Simulation summary

## Au₂Pd₃Ti in Cmmm
r2SCAN results
a-axis lattice constant: 4.023 angstrom
b-axis lattice constant: 12.13 angstrom
lattice parameter c: 3.860 angstrom
density ρ: 13.42 g/cm^3
average nearest-neighbor distance: 2.743 angstrom

## Hf₆N₂O in P3̄1m, at p = 7.5 GPa
r2SCAN results
a-axis lattice constant: 5.506 angstrom
lattice parameter c: 5.049 angstrom
density ρ: 13.97 g/cm^3
average nearest-neighbor distance: 2.219 angstrom
smallest first-neighbour distance of hafnium: 2.215 angstrom
maximum first-shell Hf–neighbour separation r_max: 2.246 angstrom

## tetragonal BaO2 in I4/mmm, -3% biaxial strain in the (110) plane
HSE06 results
a-axis lattice constant: 3.787 angstrom
lattice parameter c: 6.653 angstrom
density ρ: 5.901 g/cm^3
average nearest-neighbor distance: 1.838 angstrom
smallest first-neighbour distance of barium: 2.597 angstrom
maximum first-shell Ba–neighbour separation r_max: 2.840 angstrom
expt.: unstrained BaO2 (C11, I4/mmm): a = 3.79 Å; unstrained BaO2 (tetragonal, I4/mmm): density 5.43 g/cm³

## AuPt₂ in Fmmm
PBEsol results
a-axis lattice constant: 3.942 angstrom
b-axis lattice constant: 3.932 angstrom
lattice parameter c: 12.13 angstrom
density ρ: 20.75 g/cm^3
average nearest-neighbor distance: 2.768 angstrom
mean Au–neighbor distance (12 nearest neighbors): 2.829 angstrom

## CuHg2GaSe4 in I-4
r2SCAN results
a-axis lattice constant: 5.928 angstrom
lattice parameter c: 11.55 angstrom
density ρ: 6.956 g/cm^3
average nearest-neighbor distance: 2.478 angstrom
mean Se–neighbor distance (4 nearest neighbors): 2.552 angstrom

## ZnMoN2 in P63mc
r2SCAN results
a-axis lattice constant: 2.915 angstrom
lattice parameter c: 11.41 angstrom
density ρ: 7.489 g/cm^3
average nearest-neighbor distance: 1.986 angstrom
smallest first-neighbour distance of zinc: 1.877 angstrom
maximum first-shell Zn–neighbour separation r_max: 2.117 angstrom

## CoMn in P4/mmm
r2SCAN results
a-axis lattice constant: 2.490 angstrom
lattice parameter c: 3.895 angstrom
density ρ: 7.829 g/cm^3
average nearest-neighbor distance: 2.490 angstrom

## GaLiSSe in I2₁2₁2₁, (001) biaxial strain, ε = -0.75%
r2SCAN results
a-axis lattice constant: 5.614 angstrom
b-axis lattice constant: 5.744 angstrom
lattice parameter c: 10.64 angstrom
density ρ: 3.633 g/cm^3
average nearest-neighbor distance: 2.356 angstrom
maximum first-shell S–neighbour separation r_max: 2.436 angstrom

## Al₅GaP₆ in P4̄m2, at p = 2 GPa
r2SCAN results
a-axis lattice constant: 3.842 angstrom
lattice parameter c: 16.27 angstrom
density ρ: 2.699 g/cm^3
average nearest-neighbor distance: 2.351 angstrom
smallest first-neighbour distance of aluminum: 2.349 angstrom
maximum first-shell Al–neighbour separation r_max: 2.353 angstrom

## Al₅AsInSb₅ in P3m1, (112̄0) biaxial strain, ε = -1.5%
HSE06 results
a-axis lattice constant: 4.318 angstrom
lattice parameter c: 20.99 angstrom
density ρ: 4.519 g/cm^3
average nearest-neighbor distance: 2.608 angstrom
smallest first-neighbour distance of arsenic: 2.437 angstrom
maximum first-shell As–neighbour separation r_max: 2.651 angstrom

## chalcopyrite CuGaSe₂ in I4̄2d, at p = 4 GPa
r2SCAN results
a-axis lattice constant: 5.513 angstrom
lattice parameter c: 10.91 angstrom
density ρ: 5.830 g/cm^3
average nearest-neighbor distance: 2.372 angstrom
smallest first-neighbour distance of gallium: 2.395 angstrom
maximum first-shell Ga–neighbour separation r_max: 2.395 angstrom
expt.: CuGaSe2 (chalcopyrite, I-42d) at ambient pressure: density 5.56 g/cm³; CuGaSe2 (I-42d) at ambient pressure: a = 5.612 Å

## As₄Au₂Ba₃Zn₂ in P3̄m1, uniaxial [11̄00] strain of -1.5%
r2SCAN results
a-axis lattice constant: 4.435 angstrom
lattice parameter c: 16.71 angstrom
density ρ: 7.142 g/cm^3
average nearest-neighbor distance: 2.775 angstrom
smallest first-neighbour distance of arsenic: 2.548 angstrom
maximum first-shell As–neighbour separation r_max: 2.673 angstrom

## HfMgPtZn in F4̄3m, at p = 5 GPa
r2SCAN results
a-axis lattice constant: 6.389 angstrom
density ρ: 11.80 g/cm^3
average nearest-neighbor distance: 2.766 angstrom
smallest first-neighbour distance of zinc: 2.766 angstrom
maximum first-shell Zn–neighbour separation r_max: 2.766 angstrom
volumetric strain: -3.411 %

## Mg3GeN in Pm-3m
r2SCAN results
a-axis lattice constant: 4.237 angstrom
density ρ: 3.483 g/cm^3
average nearest-neighbor distance: 2.294 angstrom

## Cu₂S₃Sn in Imm2, (001) biaxial strain, ε = -1%
r2SCAN results
a-axis lattice constant: 3.838 angstrom
b-axis lattice constant: 11.38 angstrom
lattice parameter c: 5.451 angstrom
density ρ: 4.772 g/cm^3
average nearest-neighbor distance: 2.312 angstrom
smallest first-neighbour distance of sulfur: 2.286 angstrom
expt.: unstrained Cu2S3Sn (cubic, F-43m): density 4.68 g/cm³ (directly measured)

## inverse perovskite AlCSc₃
r2SCAN results
a-axis lattice constant: 4.510 angstrom
density ρ: 3.148 g/cm^3
average nearest-neighbor distance: 2.442 angstrom
mean Al–neighbor distance (12 nearest neighbors): 3.189 angstrom
expt.: a = 4.48 Å (perovskite)

## Ba2LaRuO6 in P-1, at 4 GPa
HSE06 results
remark: not the ground state
a-axis lattice constant: 5.944 angstrom
b-axis lattice constant: 5.945 angstrom
lattice parameter c: 5.981 angstrom
density ρ: 6.719 g/cm^3
average nearest-neighbor distance: 2.129 angstrom
smallest first-neighbour distance of oxygen: 1.936 angstrom

## rock-salt MgSe in Fm-3m
r2SCAN results
a-axis lattice constant: 5.464 angstrom
density ρ: 4.205 g/cm^3
average nearest-neighbor distance: 2.732 angstrom
smallest first-neighbour distance of selenium: 2.732 angstrom
maximum first-shell Se–neighbour separation r_max: 2.732 angstrom
expt.: a = 5.462 Å (rock salt), density 4.21 g/cm³ (rock salt)

## MgZn3S4 in Pm
r2SCAN results
a-axis lattice constant: 6.309 angstrom
b-axis lattice constant: 3.855 angstrom
lattice parameter c: 6.693 angstrom
density ρ: 3.557 g/cm^3
average nearest-neighbor distance: 2.345 angstrom
β angle of the conventional unit cell: 90.03 °

## AgBa₂Cu₃O₄ in C2/m
r2SCAN results
a-axis lattice constant: 11.56 angstrom
b-axis lattice constant: 5.675 angstrom
lattice parameter c: 5.874 angstrom
density ρ: 6.219 g/cm^3
average nearest-neighbor distance: 1.997 angstrom
β angle of the conventional unit cell: 118.0 °

## AuIn₃Sr₂ in Cm
r2SCAN results
a-axis lattice constant: 11.61 angstrom
b-axis lattice constant: 4.915 angstrom
lattice parameter c: 7.949 angstrom
density ρ: 7.051 g/cm^3
average nearest-neighbor distance: 3.034 angstrom
β angle of the conventional unit cell: 131.9 °

## Cd3HgTe4 in R3m
HSE06 results
a-axis lattice constant: 4.642 angstrom
lattice parameter c: 45.45 angstrom
density ρ: 6.157 g/cm^3
average nearest-neighbor distance: 2.841 angstrom
smallest first-neighbour distance of tellurium: 2.840 angstrom
maximum first-shell Te–neighbour separation r_max: 2.846 angstrom

## o-HfO₂ in Pca2₁
r2SCAN results
a-axis lattice constant: 5.222 angstrom
b-axis lattice constant: 5.008 angstrom
lattice parameter c: 5.036 angstrom
density ρ: 10.61 g/cm^3
average nearest-neighbor distance: 2.052 angstrom
smallest first-neighbour distance of hafnium: 2.025 angstrom
expt.: HfO2 (tetragonal, P42/nmc): density 10.01 g/cm³ (theoretical density)

## VRu3 in P63/mmc
r2SCAN results
a-axis lattice constant: 5.421 angstrom
lattice parameter c: 4.220 angstrom
density ρ: 10.95 g/cm^3
average nearest-neighbor distance: 2.611 angstrom

## CuO₃V in Cm
PBEsol results
a-axis lattice constant: 10.82 angstrom
b-axis lattice constant: 3.138 angstrom
lattice parameter c: 4.759 angstrom
density ρ: 3.611 g/cm^3
average nearest-neighbor distance: 1.734 angstrom
β angle of the conventional unit cell: 112.4 °

## Mg₅O₆Zn in P4/mmm
r2SCAN results
a-axis lattice constant: 2.978 angstrom
lattice parameter c: 12.63 angstrom
density ρ: 4.196 g/cm^3
average nearest-neighbor distance: 2.095 angstrom

## AuSr₂ in P3̄m1
r2SCAN results
a-axis lattice constant: 4.547 angstrom
lattice parameter c: 7.093 angstrom
density ρ: 4.867 g/cm^3
average nearest-neighbor distance: 3.120 angstrom
mean Sr–neighbor distance (3 nearest neighbors): 3.120 angstrom

## HgS₂Se₂Zn₃ in Pmm2
r2SCAN results
a-axis lattice constant: 3.966 angstrom
b-axis lattice constant: 3.991 angstrom
lattice parameter c: 11.43 angstrom
density ρ: 5.680 g/cm^3
average nearest-neighbor distance: 2.405 angstrom

## S₂SeZn₃ in R3m
r2SCAN results
a-axis lattice constant: 3.872 angstrom
lattice parameter c: 28.57 angstrom
density ρ: 4.556 g/cm^3
average nearest-neighbor distance: 2.351 angstrom

## Ce2N2Se in P-3m1, -1% biaxial strain in the (0001) plane
HSE06 results
a-axis lattice constant: 3.861 angstrom
lattice parameter c: 6.969 angstrom
density ρ: 7.145 g/cm^3
average nearest-neighbor distance: 2.425 angstrom
smallest first-neighbour distance of nitrogen: 2.270 angstrom
maximum first-shell N–neighbour separation r_max: 2.294 angstrom
expt.: unstrained Ce2N2Se (P-3m1): c = 7.048 Å (single crystal, single-crystal X-ray diffraction)

## Ag₂PdY₃ in P4/mmm, at p = 1.5 GPa
r2SCAN results
a-axis lattice constant: 3.544 angstrom
lattice parameter c: 10.79 angstrom
density ρ: 7.217 g/cm^3
average nearest-neighbor distance: 3.066 angstrom
smallest first-neighbour distance of yttrium: 3.030 angstrom
maximum first-shell Y–neighbour separation r_max: 3.691 angstrom

## AuCsTe₂Zn in Cmme
r2SCAN results
a-axis lattice constant: 6.705 angstrom
b-axis lattice constant: 14.57 angstrom
lattice parameter c: 7.192 angstrom
density ρ: 6.149 g/cm^3
average nearest-neighbor distance: 2.893 angstrom